Calculated properties

mBJ predicts that wurtzite AlN [P63mc] (on the lattice of GaN) has a calculated band gap of 4.4 eV. As measured, unstrained AlN (P63mc) has a band gap of 5.9 eV.

PBEsol+D3(BJ) gives CdSiN2 [No. 160] a calculated band gap of 0.0 eV.

PBEsol predicts that Ti2TaNbN4 [Pmm2] has a calculated band gap of 0.0 eV.

PBE+SOC predicts that InGaSeTe [No. 8] has a calculated band gap of 0.0 eV.

GW (G0W0@LDA) gives wurtzite MgTe [P63mc] a calculated band gap of 3.4 eV. In experiments on it, the band gap is 3.49 eV (β, wurtzite, direct).

mBJ predicts that SrTiO3 [Amm2] has a calculated band gap of 3.0 eV. Experiment gives SrTiO3 (cubic perovskite, Pm-3m) a band gap of 3.18 eV.

PBE gives NbTiSi4 [F222] (on the lattice of HfTiSi4) a calculated band gap of 0.0 eV.

r2SCAN gives Ti2ZrMoC4 [No. 12] ((001)-plane biaxial strain: -1%) a calculated band gap of 0.0 eV.

LDA gives Zr3GeO8 [No. 115] a calculated band gap of 1.0 eV.

PBE predicts that Pb2MgMoO6 [No. 87] has a calculated band gap of 1.4 eV.

HSE06@PBE predicts that β-silicon nitride [No. 176] ((10-10)-plane biaxial strain: +2%) has a calculated band gap of 5.4 eV. Experimentally, unstrained Si3N4 (amorphous) has a band gap of 5.0 eV (298 K).

HSE06 gives In5ScN6 [No. 8] a calculated band gap of 1.3 eV.

HSE06@PBE gives Hf2Si2SO7 [No. 8] (shear strain of +5.4% between the [100] and [010] directions) a calculated band gap of 4.9 eV.

HSE06@PBE gives SnC [P63mc] a calculated band gap of 1.5 eV.

HSE06 gives a sheet of HfSnS2Se2 (remark: doubtful: the gap is so narrow that the bands may be crossed or inverted) a calculated band gap of 0.1 eV.

PBE+D3(BJ) predicts that In2Ga2Se3Te [No. 160] has a calculated band gap of 0.0 eV.

HSE06@PBE predicts that bismuth fluoride [No. 62] has a calculated band gap of 6.6 eV.

AM05 predicts that tetragonal strontium stannate (ε_[001] = +0.75%, uniaxial) has a calculated band gap of 1.7 eV. As measured, unstrained SrSnO3 (orthorhombic perovskite, Pnma) has a band gap of 4.27 eV (indirect).

HSE06@PBE gives WSe2 [R3m] (on the lattice of WS2) a calculated band gap of 1.1 eV. When unstrained WSe2 (phase not stated) is measured, the band gap is 1.2 eV (layer-type structure).

PBE predicts that GaAlNP [No. 6] (shear strain of +6.75% between the [010] and [100] directions) has a calculated band gap of 0.0 eV.

r2SCAN predicts that Hf2N2O [No. 15] ((001)-plane biaxial strain: -3%) has a calculated band gap of 2.5 eV.

PBEsol gives SiGe [No. 8] ((010)-plane biaxial strain: -3%) a calculated band gap of 0.0 eV. Experiment gives Si0.5Ge0.5 (alloy, amorphous) an optical gap of 1.43 eV (film, hydrogenated a-Si,Ge:H, about 50 at.% Ge, magnetron sputtered, Tauc plot).

HSE06@PBE gives Ge5SiN8 [No. 6] (ε_[010] = +1%, uniaxial) a calculated band gap of 3.9 eV.

RPBE gives an isolated sheet of In2SeS a calculated band gap of 1.9 eV.

revPBE+SOC gives hcp La [P63/mmc] a calculated band gap of 0.0 eV. Experimentally, La (fcc, Fm-3m) has a band gap of 0 eV (a metal, no gap).

rev-vdW-DF2 predicts that PbSnPAs [No. 160] (remark: doubtful: the gap is so narrow that the bands may be crossed or inverted) has a calculated band gap of 0.1 eV.

LDA gives Sc3GaO6 [No. 146] (fixed In3GaO6 cell) a calculated band gap of 4.0 eV.

HSE06@PBE gives TaNbO5 [No. 107] a calculated band gap of 3.1 eV.

GW (G0W0@PBE) gives MgZnO2 [No. 156] a calculated band gap of 3.1 eV. Measurements on MgZnO2 (alloy, P63mc) find a band gap of 4.5 eV (film).

PBEsol gives an isolated sheet of HfSTe (strained +1.2% along both in-plane axes) a calculated band gap of 0.0 eV.

HSE06@PBE gives zirconium trisulfide [No. 11] ((001) biaxial strain, ε∥ = +2%, ε⊥ = 0) a calculated band gap of 2.3 eV. In experiments on unstrained ZrS3 (monoclinic, P21/m), the optical gap is 2.17 eV (single crystal, optical transmission).

GW (G0W0@PBE) gives SnSiC2 [No. 115] ((110)-plane biaxial strain: +3%) a calculated band gap of 1.2 eV.